First-principles data

| compound | symmetry | case | method | remark | result | measured |
|---|---|---|---|---|---|---|
| Co$_{3}$Pd$_{2}$Ni$_{5}$ | Cm, No. 8 | neutral palladium vacancy (next to 2 Co, 6 Ni and 5 Pd), calculated in a cell of 30 atoms | r²SCAN | - | near-Fermi-level density of states (DOS, window half-width ≈ 0.4 eV) 1.070 states/eV per atom; spin polarization around the Fermi energy -73.30 %; cell spin magnetic moment 30.19 μB; highest spin moment of any atom 2.147 μB | - |
| (010)-oriented Ti$_{3}$VC$_{2}$N$_{2}$ surface | Cm, No. 8 | 5.9 Å thin film | r2SCAN+D3(BJ)-ATM | doubtful: it includes the strain energy of another functional's geometry | surface energy per unit area 3.5 J/m2 | - |
| ordered ZrS$_{1.75}$Se$_{0.25}$ | Cm, No. 8 | - | LDA | doubtful | average electron effective mass 0.58 m_e | - |
| SnTe$_{5}$ | - | film with its surfaces parallel to the (100) planes, thickness ≈ 11 Å, Se substituted for the outermost Te | LDA | - | calculated bandgap energy 0.0 eV | - |
| VNi7 | P-6m2 | neutral V-on-Ni antisite (site 1 of 3), 24-atom cell, Ni-rich | optB86b-vdW | doubtful: it includes the strain energy of another functional's geometry | defect formation energy -0.5 eV | - |
| W$_{3}$MoS$_{3}$Te$_{5}$ | P1, No. 1 | neutral tellurium vacancy (site 1 of 5), 24-site supercell, all Δμ = 0 relative to the elemental phases | HSE06 | doubtful: it includes the strain energy of another functional's geometry | defect formation energy 2.6 eV | - |
| ScCuZrSe$_{4}$ | Imma, No. 74 | neutral oxygen interstitial, calculated in a cell of 28 atoms | HSE06 | - | calculated width of the largest electronic gap close to E$_{F}$ 0.765 eV; calculated occupied-unoccupied gap 0.765 eV | - |
| NaInP | P-1, No. 2 | - | PBEsol | - | volume per atom 25 Å^3/atom | - |
| Ru$_{4}$Ir$_{4}$Co | I4/mmm, No. 139 | neutral iridium vacancy, 27-site supercell, all Δμ = 0 relative to the elemental phases | PET-OMat-S (machine-learned potential) | - | defect formation energy 2.6 eV | - |
| Ti$_{6}$Pt$_{7}$Al$_{16}$ | Fm-3m, No. 225 | nickel atom occupying a platinum lattice site (site 1 of 2), 1 out of 7 | MS-PBEl | - | near-Fermi-level density of states (DOS, window half-width ≈ 0.4 eV) 0.334 states/eV per atom | - |
| Hf11TiN16 | Pm | - | GW (G0W0 from r2SCAN) | - | calculated bandgap energy 1.7 eV | - |
| (110)-oriented Ti$_{4}$MnRh$_{3}$ surface | P4/mmm, No. 123 | 4.2 Å thin film | r2SCAN+rVV10 | - | WF 4.3 eV | - |
| anatase (TiO$_{2}$) | - | palladium atom occupying a titanium lattice site, 25% Pd doping | evGW0@r2SCAN | - | calculated width of the largest electronic gap close to E$_{F}$ 2.812 eV; calculated occupied-unoccupied gap 2.812 eV | undoped TiO2 (anatase, I41/amd): band gap = 3.21 eV (powder, UV-vis diffuse reflectance) |
| LaScNiP2 | P63mc | neutral Ni vacancy, 30-atom cell | PBEsol | doubtful: the average over energy may be far from the value at the Fermi level itself, and can even change the other way | near-Fermi-level density of states (DOS, window half-width ≈ 0.4 eV) 0.265 states/eV per atom | - |
| Cr$_{3}$Ir | Pm-3n, No. 223 | bismuth atom occupying an iridium lattice site, 1 out of 8 | PBEsol | - | near-Fermi-level density of states (DOS, window half-width ≈ 0.4 eV) 1.274 states/eV per atom | - |
| AgCu$_{4}$Bi | F-43m, No. 216 | palladium atom occupying a copper lattice site, 1 out of 16 | PBEsol | - | energy of substitution -0.4 eV | - |